First-principles data

Compound & Space group & System & Method & Remark & Result & measured \\
\hline
Mo2WSe3Te3 & - & sheet & PBEsol & doubtful: the cell and its end members may not have kept one structure & mixing enthalpy ΔH$_{mix}$ with respect to WSeTe and MoSeTe in the same 2D structure -1.625 meV per atom & - \\
Cd$_3$F$_2$Br$_4$ & I4/mmm, No. 139 & (100) face, 4.0 Å film & PBEsol & - & average nearest-neighbor distance 2.374 Å; film thickness measured between the outermost atomic centers 3.632 Å; shortest nearest-neighbor distance 1.920 Å & - \\
Al$_3$Pd$_4$Si & R3, No. 146 & neutral Pd monovacancy (VPd) (next to 5 Al, 6 Pd and 2 Si), 32-atom cell, from the pure elements & PBE & - & formation energy 2.0 eV & - \\
AlInSc$_2$N$_4$ & C2/m, No. 12 & (010) face, 6.4 Å film & LDA & - & E$_{vac}$ − E$_{VBM}$ 4.0 eV & - \\
ZrTaSi4 & Pm & - & revPBE & - & DOS near E$_F$ (about ±0.4 eV) 0.408 states/eV per atom & - \\
γ-CuTi-type AgZr & - & (001) face, 6.5 Å film & PBEsol & - & work function 4.0 eV & - \\
cubic BAs & F$\bar{4}$3m, No. 216 & (110) face, 8.5 Å film & r2SCAN+D3(BJ) & doubtful: it includes the strain energy of another functional's geometry & E$_{surf}$ 1.8 J m-2 & - \\
InSbSeTe$_2$ & R3m, No. 160 & 2D slab, 2 layers & r2SCAN+D3(BJ) & - & directionally averaged hole effective mass (harmonic mean) 0.312 m_0 & - \\
Sn$_3$Ge & C2/c, No. 15 & - & PBEsol & - & shortest nearest-neighbor distance 2.677 Å & - \\
rocksalt YSb & - & (110) face, 8.7 Å film & r2SCAN & - & DOS near E$_F$ (about ±0.2 eV) 0.154 states/eV per atom & - \\
ZnSnO3 & P2/c & Al substituting for Sn, 25% Al & HSEsol & - & theoretical width of the largest electronic gap close to E$_F$ 1.552 eV; theoretical gap between the highest occupied and lowest unoccupied levels 0.000 eV & undoped ZnSnO3 (R-3): optical gap = 3.7 eV (at an unstated temperature, by optical absorption) \\
1T-HfSe$_2$ & - & 2D slab, 1 layer & PBE0@PBE & - & theoretical E$_g$ (direct) 3.113 eV & bulk HfSe2 (1T, P-3m1): smallest direct gap = 2.02 eV (reflectivity) \\
SnTiMg$_2$O$_6$ & R3, No. 146 & - & PBEsol & - & formation energy per atom -2.6 eV/atom & - \\
Zn3S2Se & P3m1 & - & r2SCAN & - & a 3.869 Å; cell parameter along the c axis 19.07 Å & - \\
rock-salt ScAs & Fm-3m & - & vdW-DF-C09 & - & DOS near E$_F$ (about ±0.4 eV) 0.144 states/eV per atom & - \\
PtSnNbSe$_4$S$_2$ & - & 2D slab & PBEsol & doubtful & work function 4.8 eV & - \\